First-principles data

* hexagonal WO3 (P6/mmm, no. 191), uniaxially strained by -0.5% along [11-20]: HSE06@PBE calculated Eg 2.17 eV [experimental value: WO3 (P6/mmm): band gap = 2.81 eV (nanostructure, UV-vis diffuse reflectance)]
* TmCoP (Pnma): DFT (PBE) a-axis lattice constant 6.535 Å, unit-cell parameter b 3.903 Å, unit-cell edge length c 7.210 Å